Computed values

ScGaO3 (R3c, no. 161); GW (G0W0@PBE); calculated direct gap E_g,dir 5.233 eV
zinc blende aluminum phosphide (F-43m, no. 216), [110]–[001] shear strain: +1.12%; GW (G0W0@PBE); calculated direct gap E_g,dir 4.310 eV; vs observed: unstrained AlP (cubic, F-43m): smallest direct gap 3.6 eV (4.2 K, at Γ point)
ferroelectric orthorhombic hafnium oxide; PBE; calculated direct gap E_g,dir 4.664 eV; vs observed: HfO2 (monoclinic, P21/c): smallest direct gap 5.61 eV (powder, 300 K, diffuse reflectance)
In6P5As (C222, no. 21), (001) biaxial strain, ε = -2.4%; HSE06@PBE; calculated direct gap E_g,dir 0.912 eV